At the AM05 level, K6ZnTe4 (P63mc) (+1% biaxial strain in the (0001) plane) shows a computed smallest direct gap of 1.757 eV.
According to LDA, anti-La2O3-type Mg3Sb2 (-2.25% biaxial strain in (0001), no Poisson relaxation) has a computed smallest direct gap of 1.331 eV.
According to HSE06@PBE, magnesium zinc oxide (MgZn5O6) (Cm) (+0.8% isotropic strain within the (001) plane) has a computed smallest direct gap of 2.778 eV.
At the HSE06@PBE level, Sn4S5Se3 (Cm) (-1.2% uniaxial strain along [010]) shows a computed smallest direct gap of 1.199 eV. Measurements on unstrained SnS1.25Se0.75 (alloy, P-3m1) find an optical gap of 1.71 eV (300 K, piezoreflectance).